Simulation summary

| compound | symmetry | case | method | remark | result | expt. |
|---|---|---|---|---|---|---|
| NaCl-type HfC | - | Sb-on-Hf substitution (Sb$_\text{Hf}$), substituted fraction x = 1/16 | PBEsol | - | substitutional energy 6.59 eV | - |
| BaAg$_{2}$Ge$_{2}$ | I4/mmm, no. 139 | Ga-on-Ge substitution (Ga$_\text{Ge}$), 25% Ga doping | vdW-DF3-opt2 | - | DOS within ~0.4 eV of E$_{F}$ 0.396 states/eV per atom | - |
| AcBr2I | Cmcm | (110) surface, 8.9 Å film | PBEsol | - | ionization potential 5.87 eV | - |
| Al$_{5}$GaP$_{5}$As | P1, no. 1 | - | SCAN+rVV10 | doubtful: it includes the strain energy of another functional's geometry | E$_{f}$ -0.66 eV atom⁻¹ | - |
| Ca4IrCu | C2/c | - | optB88-vdW | doubtful: it includes the strain energy of another functional's geometry | E$_{f}$ -0.27 eV atom⁻¹ | - |
| (11$\bar{2}$0) Mo$_{3}$Ru$_{5}$ surface | P$\bar{6}$m2, no. 187 | film 6.8 angstroms in thickness | HSE06 | doubtful: it includes the strain energy of another functional's geometry | specific surface energy 3.04 J/m² | - |
| stannite Cu$_{2}$ZnSiTe$_{4}$ | I$\bar{4}$2m, no. 121 | Re-on-Cu substitution (Re$_\text{Cu}$), substituted fraction x = 1/10 | MACE-MPA-0 (machine-learned potential) | - | substitutional energy 3.22 eV | - |
| (100) Co$_{3}$Ni surface | Pmmn, no. 59 | film 6.0 angstroms in thickness | r2SCAN | - | DOS within ~0.2 eV of E$_{F}$ 0.664 states/eV per atom; spin polarisation near the Fermi level -63.01 %; maximum site-projected spin moment 1.902 Bohr magnetons | - |
| InAl$_{4}$P$_{2}$As$_{3}$ | Imm2, no. 44 | Sn-on-Al substitution (Sn$_\text{Al}$) (site 1 of 4), substituted fraction x = 1/12 | MACE-MPA-0 (machine-learned potential) | - | substitutional energy 1.22 eV | - |
| ZrCu$_{3}$ | P6$_{3}$/mmc, no. 194 | - | r2SCAN | - | cell parameter a 5.649 Å; c-axis length 4.189 Å; density 8.088 g cm⁻³; average nearest-neighbor distance 2.582 Å; shortest interatomic contact 2.521 Å | - |
| GaAl6P3As4 | C2/m | Mg substituting for Al (next to 5 As and 1 P), 1 in 18 | GAM | - | DOS within ~0.4 eV of E$_{F}$ 0.380 states/eV per atom | - |
| lacunar spinel V$_{4}$AlS$_{8}$ | F$\bar{4}$3m, no. 216 | O-on-S substitution (O$_\text{S}$) (3-fold site), 12.5% O doping | PBEsol+DMFT | doubtful: the result may owe much to the strain of another method's geometry | maximum dynamically screened moment of a d shell in the paramagnetic state 1.152 Bohr magnetons; largest equal-time local magnetic moment of any d shell 2.057 Bohr magnetons | - |
| PuCl$_{3}$ | P6$_{3}$/m, no. 176 | - | PBEsol | - | volume 23.9 Å³ per atom | volume 24.99 Å³/atom (diffraction) |
| TiWCo$_{3}$Al$_{3}$ | P$\bar{4}$m2, no. 115 | Mn-on-W substitution (Mn$_\text{W}$), substituted fraction x = 1/4 | r2SCAN | - | DOS within ~0.4 eV of E$_{F}$ 0.595 states/eV per atom; spin polarisation near the Fermi level -22.45 %; net magnetic moment of the simulation cell (spin only) 25.66 Bohr magnetons; maximum site-projected spin moment 3.513 Bohr magnetons | - |
| CoCuAl$_{3}$ | R3m, no. 160 | - | PBEsol+DMFT | - | maximum dynamically screened moment of a d shell in the paramagnetic state 0.417 Bohr magnetons; largest equal-time local magnetic moment of any d shell 1.454 Bohr magnetons; quasiparticle mass enhancement 1.486 | - |
| Rh$_{6}$SnSb | Fm$\bar{3}$m, no. 225 | In-on-Sn substitution (In$_\text{Sn}$), substituted fraction x = 1/4 | TM | - | DOS within ~0.4 eV of E$_{F}$ 0.977 states/eV per atom | - |
| NbMoNi$_{2}$Al$_{4}$ | P$\bar{4}$m2, no. 115 | neutral Mo vacancy (V$_\text{Mo}$), 32-atom host supercell | vdW-DF-cx | - | DOS within ~0.4 eV of E$_{F}$ 0.826 states/eV per atom | - |
| (10$\bar{1}$0) ZrAgAl surface | P$\bar{6}$2m, no. 189 | film 11.7 angstroms in thickness | HSE06 | - | DOS within ~0.2 eV of E$_{F}$ 0.625 states/eV per atom | - |
| InSnI3 | R-3 | (0001) surface, 7.8 Å film | PBEsol | - | specific surface energy 0.10 J/m² | - |
| (110) ZnTe surface | - | film 4.3 angstroms in thickness | optB86b-vdW | doubtful: it includes the strain energy of another functional's geometry | specific surface energy 0.36 J/m² | surface energy 0.56 J/m² ((110) face, fracture energy, fracture experiments) |
| Sr2PdCu4Sb3 | P-4m2 | neutral Sr interstitial, 30-atom cell | HSE12 | - | DOS within ~0.4 eV of E$_{F}$ 0.183 states/eV per atom | - |
| NiSe$_{2}$ | P$\bar{3}$m1, no. 164 | free-standing 2D crystal, 1-layer | rVV10 | - | cleaving energy 0.66 J/m² | - |
| Cu$_{3}$AsSe$_{4}$ | Pmn2$_{1}$, no. 31 | - | SCAN+rVV10 | - | DOS within ~0.4 eV of E$_{F}$ 0.295 states/eV per atom | - |
| Sc$_{4}$Pt$_{3}$Ga | R$\bar{3}$m, no. 166 | - | PET-OMat-S (machine-learned potential) | - | single-crystal elastic constant C44 21.95 GPa; ν$_{VRH}$ 0.384; longitudinal wave velocity of the polycrystalline aggregate 4.110 km/s; polycrystalline transverse sound velocity 1.781 km/s; Debye temperature from elastic wave velocities 227.2 K | - |